Calculated properties

Crystal & Space group & System & Theory & Remark & Result & expt. \\
\hline
zinc-blende beryllia & - & -3% isotropic strain within the (001) plane & PET-OMat-S (machine-learned potential) & - & cell volume per atom 7 A^3/atom & unstrained BeO (P63mc): volume 6.90 Å³/atom (diffraction) \\
GeSe2 (germanium diselenide) & C222, no. 21 & with the lattice vectors of SiSe2 & PBEsol+D3(BJ) & - & electronic density of states near the Fermi level (within about 0.2 eV) 0.265 states/eV per atom; mean carrier speed at the Fermi energy 3.434 10⁵ m/s & - \\
Pd2Ni3In3 & P-62m, no. 189 & - & PET-OMat-S (machine-learned potential) & - & wavenumber of the lowest-lying optical phonon at the Brillouin zone centre (negative if imaginary) 58.42 1/cm & - \\
BaCa2Br6 & P-31m, no. 162 & - & PET-OMat-S (machine-learned potential) & - & arithmetic mean of the Voigt and Reuss shear moduli 7.01 GPa; polycrystalline Young's modulus (Hill) 18.77 GPa; C11 31.03 GPa; C12 17.23 GPa; C13 15.13 GPa; C33 21.46 GPa & - \\
FeCo2AlC & P4/mmm & -2% biaxial strain in the (100) plane & PBEsol & - & cell volume per atom 10 A^3/atom & - \\
Mo2H & I41/amd & on the lattice of V2H & PBEsol & - & mean distance to the closest neighbouring atom 1.847 Å; avg. 1NN shell distance (Mo site) 1.847 Å & - \\
Ba3HfZr2O9 & P-3m1, no. 164 & +2.25% shear deformation between [0001] and [11-20] & MACE-MPA-0 (machine-learned potential) & without LO-TO splitting & highest Γ-point phonon frequency 747 1/cm & - \\
ScAl4As5 & I-4, no. 82 & - & revTPSS & doubtful: it includes the strain energy of another functional's geometry & formation energy per atom -0.5 eV/atom & - \\
Ta2V4C3 & P3m1, no. 156 & - & SevenNet-0 (machine-learned potential) & - & cell volume per atom 12 A^3/atom & - \\
TiNbGe2As2 & P4mm, no. 99 & - & HISS & - & electronic density of states near the Fermi level (within about 0.2 eV) 0.201 states/eV per atom & - \\
Zr2CrIr & Cmmm, no. 65 & - & r2SCAN & - & cell volume per atom 18 A^3/atom & - \\
KCuSe & Cmcm & on the lattice of KCuS & HSE03 & - & calculated Eg (direct) 2.790 eV & - \\